Calculated properties

Crystal & Symmetry & Case & Functional & Remark & Result & experiment \\
\hline
MgSiAsP & I2$_1$2$_1$2$_1$ & - & r²SCAN & signs depend on the cell's orientation & e$_{14}$ component of the piezoelectric stress tensor -0.12 C m⁻²; e$_{25}$ component of the piezoelectric stress tensor -0.12 C m⁻²; e$_{36}$ component of the piezoelectric stress tensor -0.25 C m⁻² & - \\
NaHg$_2$O$_2$I & P6$_2$22 & conduction-band electrons & HSE06 + spin-orbit coupling & - & thermoelectric power at 600 K and a carrier density of 1e+18 cm⁻³ -485 uV/K; thermoelectric power at 600 K and a carrier density of 1e+19 cm⁻³ -290 uV/K; thermoelectric power at 600 K and a carrier density of 1e+20 cm⁻³ -119 uV/K & - \\
Hf$_2$NiRuSb$_2$ & I-42d & - & r²SCAN & - & high-frequency dielectric constant 17.0; ionic contribution to the dielectric constant 6.92; index of refraction (n) 4.12; birefringence magnitude 0.011; optical reflectivity at photon energies below E$_g$ 0.371; electronic polarizability 23.7 Å³ per formula unit & - \\
CaBiO3 & R3 & - & r²SCAN & - & total (electronic + ionic) dielectric constant 20.6 & - \\
AgNbO$_3$ & Cmcm & conduction-band electrons & HSE06 + spin-orbit coupling & - & thermoelectric power at 900 K and a carrier density of 1e+18 cm⁻³ -706 uV/K; thermoelectric power at 900 K and a carrier density of 1e+19 cm⁻³ -508 uV/K; thermoelectric power at 900 K and a carrier density of 1e+20 cm⁻³ -315 uV/K; thermoelectric power at 900 K and a carrier density of 1e+21 cm⁻³ -142 uV/K & - \\
BaAl4O7 & Pmn21 & - & r²SCAN & - & average vibrational frequency of the barium atoms 74 cm-1; average vibrational frequency of the aluminum atoms 486 cm-1; average vibrational frequency of the oxygen atoms 486 cm-1 & - \\
Ba$_2$Cu$_2$NiF$_{12}$ & P-1 & calculated at 600 K & r2SCAN+U & - & lattice thermal conductivity along the a axis within a single 100 nm grain 1.1 W/(m·K); κ$_L$ along b in a single 100 nm grain 1.1 W/(m·K); lattice thermal conductivity along the c axis within a single 100 nm grain 0.93 W/(m·K) & - \\
C$_{10}$H$_{12}$N$_2$O$_4$Zn & P2/c & hole-type charge carriers & r2SCAN + spin-orbit coupling & The holes are so heavy that they may hop rather than move in bands, which the calculation assumes & thermoelectric power at 600 K and a carrier density of 1e+18 cm⁻³ 786 uV/K; thermoelectric power at 600 K and a carrier density of 1e+19 cm⁻³ 588 uV/K; thermoelectric power at 600 K and a carrier density of 1e+20 cm⁻³ 389 uV/K; thermoelectric power at 600 K and a carrier density of 1e+21 cm⁻³ 194 uV/K & - \\
C15 NbCr2 & Fd-3m & - & r²SCAN & without LO-TO splitting & highest Γ-point phonon frequency 408 cm-1 & - \\
Er$_3$CuGeS$_7$ & P6$_3$ & - & r²SCAN & - & maximum thickness-shear electromechanical coupling coefficient k² 23.7 %; thin-film piezo coefficient e31f (max.) 1.57 C m⁻²; highest figure of merit for piezoelectric energy harvesting 14.1 GPa & - \\
BiScIrO$_6$ & P-31c & calculated at 600 K & r²SCAN & - & phonon frequency at which cumulative κ$_{lat}$ reaches 50% of the total 52 cm-1; phonon frequency at which cumulative κ$_{lat}$ reaches 90% of the total 423 cm-1 & - \\
PtSbS & P2$_1$3 & - & r²SCAN & - & electron-phonon coupling parameter λ$_{ep}$ 0.61; relative contribution of the three lowest phonon branches to λ 15 %; T$_c$ 2.6 K; T$_c$ (anisotropic) 3.3 K; Tc (McMillan) 3.1 K; superconducting transition temperature from the Allen–Dynes formula 3.2 K & superconducting temperature 0.15 K (from the onset of zero resistance, on a polycrystal) \\
MnOF & Imma & calculated at 300 K & r2SCAN+U & - & cubic-to-harmonic force ratio in percent at classical thermal displacements 17; % of heat-carrying phonon scattering from 4ph processes 14; percentage of lattice thermal conductivity from wave-like tunnelling 3 & - \\
CoMn2O4 & I41/amd & at 600 K & r2SCAN+U & - & cubic-to-harmonic force ratio in percent at classical thermal displacements 24; % of heat-carrying phonon scattering from 4ph processes 10; percentage of lattice thermal conductivity from wave-like tunnelling 7 & - \\
AgIr(SO$_4$)$_2$ & C2/m & conduction-band electrons & HSE06 + spin-orbit coupling & - & maximum S²σ/τ at 300 K 29 ×10¹⁰ W/(m K² s); maximum S²σ/τ at 600 K 47 ×10¹⁰ W/(m K² s); maximum S²σ/τ at 900 K 55 ×10¹⁰ W/(m K² s) & - \\
Ca$_2$CdP$_2$ & Cmc2$_1$ & calculated at 600 K & r²SCAN & - & lattice thermal conductivity along the a axis within a single 100 nm grain 1.4 W/(m·K); κ$_L$ along b in a single 100 nm grain 0.84 W/(m·K); lattice thermal conductivity along the c axis within a single 100 nm grain 1.0 W/(m·K) & - \\